Benchmark for K2NaAlH6 (Fm-3m)

Lattice constant a. Calculations give 8.01 Å with DFT-PBEsol. In the lab it is 8.121 Å (cubic elpasolite, powder, synchrotron XRD) and 8.118 Å (cubic elpasolite).